When As2Ga3P [I4/mmm, no. 139] is calculated with GGA-PBEsol, the electronic DOS in a window of about ±0.2 eV centered on the Fermi energy is 0.495 states/eV per atom, the VRH shear modulus G is 19.95 GPa, the E_VRH is 55.62 GPa, the second-order elastic constant C11 is 115.5 GPa, the second-order elastic constant C12 is 101.7 GPa and the second-order elastic constant C13 is 48.41 GPa. When CoMo3Rh2 [P-6m2, no. 187] (P = 8 GPa) is calculated with DFT-LDA, the electronic DOS in a window of about ±0.2 eV centered on the Fermi energy is 0.981 states/eV per atom, the spin polarisation of the electronic states near the Fermi level is -5.19 % and the largest atomic spin magnetic moment is 0.318 Bohr magnetons. When TaRh2B4 [Immm] (-1.5% uniaxial strain along [001]) is calculated with r²SCAN+D3(BJ)+SOC, the electronic DOS in a window of about ±0.2 eV centered on the Fermi energy is 0.206 states/eV per atom, the strain energy per atom is 3.319 meV per atom and the σ (uniaxial, tension positive) is -7.597 GPa. When AlCTaTi [P63mc, no. 186] is calculated with GGA-PBEsol, the electronic DOS in a window of about ±0.2 eV centered on the Fermi energy is 0.336 states/eV per atom. We ran r²SCAN on GaNiPtSc [P-6m2, no. 187] and found that its electronic DOS in a window of about ±0.2 eV centered on the Fermi energy is 0.641 states/eV per atom. We ran GGA-PBEsol on Ge3Pb2 [Imma, no. 74] (same cell size and shape as Sn2Ge3) and found that its electronic DOS in a window of about ±0.2 eV centered on the Fermi energy is 0.179 states/eV per atom. When C40 vanadium disilicide (+1.2% uniaxial strain parallel to [11-20]) is calculated with WC, the electronic DOS in a window of about ±0.2 eV centered on the Fermi energy is 0.574 states/eV per atom. We ran optB88-vdW on tungsten digermanide [I4/mmm, no. 139] and found that its electronic DOS in a window of about ±0.2 eV centered on the Fermi energy is 0.323 states/eV per atom and its Fermi-surface average of v_F is 4.467 10⁵ m/s. We ran GGA-PBEsol on FeNiP [P-62m, no. 189] (+1.8% shear, axes [11-20] and [0001]) and found that its electronic DOS in a window of about ±0.2 eV centered on the Fermi energy is 0.619 states/eV per atom, its spin polarisation of the electronic states near the Fermi level is -70.03 %, its largest atomic spin magnetic moment is 1.298 Bohr magnetons, its strain energy per atom is 1.341 meV per atom and its shearing stress is 2.255 GPa. When Cd2Fe3Si [R-3m, no. 166] (+2.4% equibiaxial strain in (0001), other strain components zero) is calculated with GGA-PBEsol, the electronic DOS in a window of about ±0.2 eV centered on the Fermi energy is 0.781 states/eV per atom, the spin polarisation of the electronic states near the Fermi level is -55.33 %, the largest atomic spin magnetic moment is 2.115 Bohr magnetons and the mean in-plane stress (negative in compression) is 6.819 GPa. We ran AM05 on IrO4Ru [Cmmm, no. 65] and found that its electronic DOS in a window of about ±0.2 eV centered on the Fermi energy is 0.486 states/eV per atom. When Ni2SnZr2 [Cmmm, no. 65] ((010) plane strained biaxially by +1.5%) is calculated with OFR2, the electronic DOS in a window of about ±0.2 eV centered on the Fermi energy is 0.652 states/eV per atom, the strain energy per atom is 5.477 meV per atom and the mean in-plane stress (negative in compression) is 3.337 GPa. When SrPd2Ga [R-3m] is calculated with GGA-PBEsol, the electronic DOS in a window of about ±0.2 eV centered on the Fermi energy is 0.471 states/eV per atom, the Fermi-surface average of v_F is 6.222 10⁵ m/s, the VRH shear modulus G is 26.15 GPa, the E_VRH is 68.94 GPa, the second-order elastic constant C11 is 132.7 GPa and the second-order elastic constant C12 is 62.04 GPa. We ran optB86b-vdW on CN2NbTi2 [Amm2, no. 38] and found that its electronic DOS in a window of about ±0.2 eV centered on the Fermi energy is 0.706 states/eV per atom. When CN2Zr3 [P-3m1, no. 164] is calculated with HSE, the electronic DOS in a window of about ±0.2 eV centered on the Fermi energy is 0.255 states/eV per atom. When Heusler Ni2SnV is calculated with DFT-LDA, the electronic DOS in a window of about ±0.2 eV centered on the Fermi energy is 1.166 states/eV per atom, the Fermi-surface average of v_F is 2.075 10⁵ m/s, the spin polarisation of the electronic states near the Fermi level is 32.16 % and the largest atomic spin magnetic moment is 0.317 Bohr magnetons. We ran WC on Hf2N4Zr3 [P-3m1, no. 164] and found that its electronic DOS in a window of about ±0.2 eV centered on the Fermi energy is 0.508 states/eV per atom. We ran GGA-PBEsol on AgCu [Pm-3m, no. 221] (same cell size and shape as PdCu) and found that its electronic DOS in a window of about ±0.2 eV centered on the Fermi energy is 0.269 states/eV per atom and its Fermi-surface average of v_F is 12.98 10⁵ m/s. We ran WC on BaMgRh2N2 [P4/mmm] and found that its electronic DOS in a window of about ±0.2 eV centered on the Fermi energy is 0.419 states/eV per atom. We ran HISS on AgAuPt2 [P2/m, no. 10] ((001) plane strained biaxially by +2%) and found that its electronic DOS in a window of about ±0.2 eV centered on the Fermi energy is 0.332 states/eV per atom, its Fermi-surface average of v_F is 8.601 10⁵ m/s and its mean in-plane stress (negative in compression) is 5.938 GPa. We ran HSE on Cu8Ru [I4/mmm, no. 139] and found that its electronic DOS in a window of about ±0.2 eV centered on the Fermi energy is 0.381 states/eV per atom. We ran WC on CrMn2Ru [Fm-3m, no. 225] (same cell size and shape as CrMn2Ni) (remark: doubtful: a control may not isolate what it is meant to, or may not be quite as described) and found that its electronic DOS in a window of about ±0.2 eV centered on the Fermi energy is 0.728 states/eV per atom, its Fermi-surface average of v_F is 2.147 10⁵ m/s, its spin polarisation of the electronic states near the Fermi level is 73.41 % and its largest atomic spin magnetic moment is 2.895 Bohr magnetons. We ran r²SCAN on chromium monoselenide [P63/mmc, no. 194] (remark: not the ground state) and found that its electronic DOS in a window of about ±0.2 eV centered on the Fermi energy is 0.337 states/eV per atom, its Fermi-surface average of v_F is 3.340 10⁵ m/s, its spin polarisation of the electronic states near the Fermi level is 99.60 % and its largest atomic spin magnetic moment is 3.893 Bohr magnetons. In the lab, it shows an ordered moment of 2.9 μB (powder, for Cr, in the basal plane, neutron diffraction). When ReSeTe [P3m1, no. 156] is calculated with rVV10+SOC, the electronic DOS in a window of about ±0.2 eV centered on the Fermi energy is 0.784 states/eV per atom. We ran r²SCAN on Ag2Ge2LaSr [P-3m1, no. 164] and found that its electronic DOS in a window of about ±0.2 eV centered on the Fermi energy is 0.558 states/eV per atom. We ran HSE on rock-salt InSe [Fm-3m] (+0.75% biaxial strain in the (001) plane) and found that its electronic DOS in a window of about ±0.2 eV centered on the Fermi energy is 0.439 states/eV per atom, its Fermi-surface average of v_F is 9.172 10⁵ m/s, its strain energy per atom is 0.484 meV per atom and its mean in-plane stress (negative in compression) is 0.408 GPa. When Co2HfGa [P4/mmm] (+3% biaxial strain in the (001) plane, other dimensions held) is calculated with LAK, the electronic DOS in a window of about ±0.2 eV centered on the Fermi energy is 0.752 states/eV per atom and the Fermi-surface average of v_F is 2.746 10⁵ m/s. When Co2Ge2La [I4/mmm, no. 139] is calculated with r²SCAN, the electronic DOS in a window of about ±0.2 eV centered on the Fermi energy is 0.701 states/eV per atom. When Ir3Ru [Pm-3m, no. 221] is calculated with HSE, the electronic DOS in a window of about ±0.2 eV centered on the Fermi energy is 0.631 states/eV per atom and the Fermi-surface average of v_F is 7.753 10⁵ m/s. We ran r²SCAN+SOC on VCoSi [P-62m] and found that its electronic DOS in a window of about ±0.2 eV centered on the Fermi energy is 0.773 states/eV per atom, its largest atomic spin magnetic moment is 0.856 Bohr magnetons and its maximum absolute site-resolved orbital moment m_orb is 0.017 Bohr magnetons. We ran GGA-PBEsol on A15 V3Pt [Pm-3n] (-0.75% uniaxial strain along [110]) and found that its electronic DOS in a window of about ±0.2 eV centered on the Fermi energy is 1.415 states/eV per atom, its strain energy per atom is 0.585 meV per atom and its σ (uniaxial, tension positive) is -1.948 GPa. When InPbSb2 [R-3m, no. 166] is calculated with DFT-LDA, the electronic DOS in a window of about ±0.2 eV centered on the Fermi energy is 0.592 states/eV per atom and the Fermi-surface average of v_F is 9.120 10⁵ m/s.